At the AM05 level, BiPS4 [Ibca] shows a cell parameter a of 11.093 Å, a unit cell dimension b of 10.708 Å and a c of 19.462 Å. As measured, BiPS4 (Ibca) has a = 10.601, b = 11.112, c = 19.661 Å (diffraction, on the paper's own axes).
According to vdW-DF-cx, rock-salt YbS [Fm-3m] (remark: without LO-TO splitting) has a top zone-centre optical mode of 240 cm^-1. Experiment gives it a zone-centre TO phonon of 203 cm⁻¹ (77 K, IR).
At the HSE06 level, pyrite-type RuS$_{2}$ shows a V/N of 14.6 Å³/atom. When it is measured, the volume is 14.72 Å³/atom (diffraction).
At the HSE06 level, clinopyroxene CaFeSi$_{2}$O$_{6}$ shows a static relative permittivity of 9.2. When CaFeSi2O6 (C2/c) is measured, the static permittivity is 8.99 (hedenbergite, diopside type).
At the optB86b-vdW level, NaCl (sodium chloride) (remark: without LO-TO splitting) shows a top zone-centre optical mode of 174 cm^-1. In the lab, NaCl (Fm-3m) shows a highest zone-centre phonon of 164 cm⁻¹ (film, far-infrared transmission).
According to r²SCANh, cubic AlN [F$\bar{4}$3m] has a cell parameter a of 4.361 Å. In the lab, AlN (F-43m) shows a = 4.38 Å (zincblende).
According to r²SCAN0, BSb [F-43m] (on the r2SCAN structure) has a computed band gap of 1.94 eV.
At the rVV10 level, half-Heusler MnNiSb shows a sound velocity, longitudinal of 4.77 km/s, a transverse sound velocity of 2.48 km/s and a θ$_{Debye}$ of 318 K. As measured, it has a Debye temperature of 312 K (bulk, from wave vector dependent scattering, inelastic neutron scattering).
At the PBE+D3 level, Ba$_{2}$Cu$_{3}$O$_{4}$Cl$_{2}$ [I4/mmm] shows a spin moment per Cu atom of 0.41 μ_B. In experiments on Ba2Cu3O4Cl2 (I4/mmm), the ordered moment is 0.58 μB (for Cu, 5 K, neutron powder diffraction).
At the PBE+D3 level, spinel ZnGa$_{2}$O$_{4}$ [Fd$\bar{3}$m] shows an isotropic shear modulus of 78.9 GPa, an E$_{iso}$ of 206 GPa, an isotropic transverse contraction ratio of 0.306, an elastic modulus C$_{11}$ of 243 GPa, an elastic modulus C$_{12}$ of 144 GPa and an elastic modulus C$_{13}$ of 144 GPa. Measurements on it find a Young's modulus of 227 GPa (polycrystal).
At the r2SCAN level, B2 PdIn shows a V/N of 17.4 Å³/atom.
According to revPBE, CrF$_{3}$ (chromium fluoride) [R$\bar{3}$c] has a V/N of 13.3 Å³/atom.
According to revPBE+D3, B1 RbBr (remark: of the electrons alone, at long wavelengths) has a refractive index n of 1.56 and an optical anisotropy Δn of 0.000. Measurements on it find a refractive index of 1.553 (single crystal, at 589 nm, 298 K).
At the vdW-DF2 level, Ag$_{2}$MoI$_{4}$O$_{14}$ [C2/c] shows a cell parameter a of 12.922 Å, a unit cell dimension b of 5.957 Å, a c of 18.078 Å and a ∠(a, c) of 98.29 degrees.
According to LAK, Bi$_{12}$TiO$_{20}$ (bismuth titanium oxide) [I23] has an elastic modulus C$_{33}$ of 116 GPa, an elastic modulus C$_{44}$ of 21.8 GPa and an elastic modulus C$_{66}$ of 21.8 GPa. Experiment gives it a C44 of 24 GPa (295 K).
According to PBEsol+U, Ba$_{3}$NiSb$_{2}$O$_{9}$ [P6$_{3}$mc] (using the r2SCAN+U-optimized structure) (remark: on the structure from r²SCAN+U, of the electrons alone, at long wavelengths) has a refractive index n of 2.19 and an optical anisotropy Δn of 0.0507.